DFT-r2SCAN gives dolomite-type barium titanium borate a volume of 12 Å³ per atom. As measured, it has a volume of 11.92 Å³/atom (diffraction).
DFT-r2SCAN gives calcium magnesium silicide (Pnma) a volume of 23 Å³ per atom. When CaMgSi (Pnma) is measured, the volume is 22.68 Å³/atom (100 K, diffraction).
r2SCAN+rVV10 gives niobium oxytriiodide (C2) a ρ of 5.19 g/cm3, a formation energy with respect to competing phases of 1 meV atom⁻¹ and a cohesive energy (E_coh) of 4.00 eV per atom.
r2SCAN, of the electrons alone predicts that cubic gallium arsenide has a refractive index of 3.410 and an optical anisotropy Δn of 0.000. Experiment gives GaAs (F-43m) a refractive index of 3.4 (at 1360 nm).
DFT-r2SCAN predicts that SrZnPH (P3m1) has a calculated electronic band gap of 1.8 eV.
DFT-r2SCAN gives RbAu (Pnma) an enthalpy of formation of -0.3 eV per atom.
DFT-r2SCAN gives In2Na4K (C2/m) an enthalpy of formation of -0.1 eV per atom.
r2SCAN+rVV10 gives Al3CoTe (P4/nmm) a magnetization M of 0.0 Bohr magnetons per atom.